Calculated properties

ordered HgS0.2Te0.8 (Imm2, orthorhombic) was studied in PET-MAD-S 1.6 (machine-learned potential), where its volume equals 33.5 Å³ per atom.
ilmenite-type MgSnO3 (R-3) was studied in DFT (LDA), where its volume equals 11.0 Å³ per atom.
AlIn2GaAsP3 (Cm) was studied in DFT (r2SCAN), where its volume equals 23.5 Å³ per atom.
Within MACE-MPA-0 (machine-learned potential), CdZnGa4O8 (C2/m, monoclinic) is found to have a volume of 11.3 Å³ per atom.
Within PBE+D3(BJ), Y2C2IBr (Cm) is found to have a volume of 22.6 Å³ per atom.
Within RPBE, Pt4NiPd3Si8 (Pm, monoclinic) is found to have a volume of 15.2 Å³ per atom.
Within PET-OMat-S (machine-learned potential), BaSn (Cmcm, orthorhombic) is found to have a volume of 40.8 Å³ per atom. In the lab, BaSn (Cmcm) shows a volume of 38.53 Å³/atom (diffraction).
Within PET-MAD-S 1.6 (machine-learned potential), WN (P63/mmc, hexagonal) is found to have a volume of 10.0 Å³ per atom. In experiments on WN (P-6m2), the volume is 10.23 Å³/atom (diffraction).
Within PET-OMat-S (machine-learned potential), RuFe2Ni (P4/mmm) (remark: doubtful: it relaxed to a cell whose proportions differ from the given one's by over 8%) is found to have a volume of 12.4 Å³ per atom.
Zn8Se2TeS5 (Pm) was studied in Stillinger-Weber (force field), where its volume equals 21.8 Å³ per atom.
Within WC, SnSi3 (Pmn21) is found to have a volume of 23.6 Å³ per atom.
Mo4CoPtNi2 (P4/mmm, tetragonal) was studied in DFT (r2SCAN) (remark: doubtful), where its volume equals 13.5 Å³ per atom.
Within SevenNet-l3i5 (machine-learned potential), MgCdHg3ZnTe6 (P1) is found to have a volume of 35.3 Å³ per atom.
NaAg2NbTe4 (Fmm2, orthorhombic) was studied in DFT (LDA), where its volume equals 32.5 Å³ per atom.
Within DFT (PBEsol), Ca2GaSn (Amm2, orthorhombic) is found to have a volume of 27.6 Å³ per atom.
Within PET-OMat-S (machine-learned potential), rock-salt MgSe (Fm-3m) is found to have a volume of 20.9 Å³ per atom.